Formula, Space group, Theory, Mean atomic volume [Å³/atom], experiment
monoclinic Co3 Ge1 Sb5, P2/m, DFT-r2SCAN, 19, -
MgNiPuO6, C2/c, r2SCAN+U, 11, -
orthorhombic Pd1 Pt14 Rh1, Amm2, DFT-r2SCAN, 15, -
orthorhombic Rh1 Te5, Cmmm, r2SCAN+rVV10, 29, -
tetragonal Ga1 Mo2, I4/mmm, DFT-r2SCAN, 15, -
BiPS4, P21/c, r2SCAN+rVV10, 25, BiPS4 (Ibca): volume = 24.13 Å³/atom (diffraction)
trigonal Al2 Ca1 Ga2 Y1, P-3m1, DFT-r2SCAN, 23, -
monoclinic Ag2S2O7 (silver pyrosulfate), C2/m, DFT-r2SCAN, 14, -
BiNiPaO6, P312, r2SCAN+U, 13, -
Ba8IrPt2Ag, P2/m, DFT-r2SCAN, 45, -
tetragonal Al1 Mg4 Pt5, P4/mmm, DFT-r2SCAN, 15, -
La2NiPdN, P4/mmm, DFT-r2SCAN, 20, -
hexagonal Mg12 Pt7 Sr2, P-6, DFT-r2SCAN, 20, -
monoclinic Bi1 P6 Y5, C2/m, DFT-r2SCAN, 23, -
triclinic O6 Pu1 Rb1 Se1, P1, DFT-r2SCAN, 20, -
rhombohedral Al7 Mg2 Sr3, R-3m, DFT-r2SCAN, 23, -
triclinic Fe1 Ge2 La1, P-1, DFT-r2SCAN, 20, -
tetragonal Co2 Hf1 Sc1, P4/mmm, DFT-r2SCAN, 16, -
trigonal Gd2 Li6 N6 U1, P-31m, DFT-r2SCAN, 12, -
monoclinic Fe2 O8 P2 Sr1, P2_1/c, r2SCAN+U, 12, -
hexagonal Ca1 Rb6 Te4, P6_3mc, r2SCAN+rVV10, 46, -
K2PbSi4O10, P-1, DFT-r2SCAN, 15, -
cubic Br6 Fr2 Li1 Pu1, Fm-3m, r2SCAN+rVV10, 35, -
tetragonal Ni1 Pt2 Zr1, I4/mmm, DFT-r2SCAN, 15, -